Simulation summary

| Compound | Symmetry | experiment | Method | Remark | Theoretical energy gap [eV] |
|---|---|---|---|---|---|
| Li11Mg2Ga5Al6O24 | P1 | - | G0W0 with spin-orbit coupling | - | 6.68 |
| CuAlSi2As4 | P-42m | - | DFT-HSE06 | - | 0.65 |
| ZnBeSe2 | Pna21 | - | DFT-HSE06 | - | 3.70 |
| barium copper gold oxide (BaCuAuO<sub>4</sub>) | C2/c | - | DFT-HSE06 | - | 2.32 |
| B<sub>2</sub>MgSe<sub>4</sub> | I-4 | - | HSEsol | - | 3.41 |
| N2S4O2 | P-1 | - | evGW0 | - | 4.40 |
| Hf-Pd-Pt compound Hf<sub>2</sub>Pd<sub>4</sub>Pt<sub>9</sub> | P6<sub>3</sub>/mcm | - | DFT-r2SCAN | - | 0.00 |
| GeNi<sub>4</sub>O<sub>6</sub> | P-3m1 | - | r2SCAN+U | - | 3.17 |
| Hf<sub>2</sub>N<sub>2</sub>O | P1 | - | DFT-HSE06 | - | 3.08 |
| thorium beryllium gallium silicide (Th<sub>5</sub>Be<sub>4</sub>Ga<sub>2</sub>Si<sub>5</sub>) | P-6m2 | - | DFT-r2SCAN | - | 0.00 |
| nickel vanadium oxide (NiV<sub>2</sub>O<sub>6</sub>) | Pmma | - | DFT-HSE06 | - | 3.22 |
| GeHgNa<sub>2</sub>O<sub>4</sub> | Pmn2<sub>1</sub> | - | DFT-HSE06 | - | 2.84 |
| CaY8PtTe8 | R-3 | - | DFT-HSE06 | - | 0.00 |
| Ba2BiTaO6 | C2/m | Ba2BiTaO6 (R-3): band gap = 3.2 eV (film, 40 nm, optical absorption) | DFT-r2SCAN | - | 2.84 |
| AgF<sub>6</sub>GeNa | P321 | - | DFT-HSE06 | - | 4.74 |
| Al<sub>2</sub>Se<sub>2</sub>Te | Cc | - | r2SCAN+rVV10 | - | 1.56 |
| AlNbCl8 | Immm | - | DFT-HSE06 | - | 3.49 |
| Cu<sub>2</sub>Se<sub>4</sub>SiZn | I-42m | Cu2Se4SiZn (wurtz-stannite, Pmn21): band gap = 2.2 eV (300 K, indirect) | DFT-r2SCAN | - | 0.80 |
| Ta2O5 | P63/mmc | Ta2O5 (phase not stated): band gap = 4.0 eV | DFT-HSE06 | - | 4.37 |
| gold scandium indium oxide (Au<sub>2</sub>ScInO<sub>4</sub>) | R-3m | - | DFT-HSE06 | - | 1.42 |
| scandium tungsten oxide (Sc<sub>2</sub>W<sub>3</sub>O<sub>12</sub>) | Pbcn | - | DFT-HSE06 | - | 5.76 |
| iron telluride (Fe<sub>9</sub>Te<sub>8</sub>) | P4mm | - | DFT-r2SCAN | - | 0.00 |
| Zn3O2F2 | F-43m | - | DFT-HSE06 | - | 2.42 |
| Ti2TcO6 | P42/mnm | - | r2SCAN+U | - | 1.38 |
| bismuth iridium oxide (BiIrO<sub>4</sub>) | P2<sub>1</sub>/c | - | DFT-r2SCAN | - | 0.00 |
| neodymium silver titanium oxide (NdAgTi<sub>2</sub>O<sub>6</sub>) | Pmc2<sub>1</sub> | - | DFT-HSE06 | 4f levels left out | 3.74 |
| lithium strontium bismuth telluride (LiSr<sub>4</sub>BiTe<sub>3</sub>) | P-3m1 | - | DFT-HSE06 | - | 1.27 |
| rubidium gallium oxide (RbGa<sub>3</sub>O<sub>5</sub>) | Pbcm | - | DFT-HSE06 | - | 4.35 |
| Pb12Ti11TcO36 | P4mm | - | DFT-HSE06 | - | 2.59 |
| TiVO<sub>4</sub>F·H<sub>2</sub>O | P1 | - | DFT-HSE06 | - | 3.07 |
| copper vanadium fluoride (CuVF<sub>6</sub>) | P-1 | - | DFT-HSE06 | - | 3.41 |
| Hf2SeS3 | P-3m1 | - | DFT-HSE06 | - | 1.52 |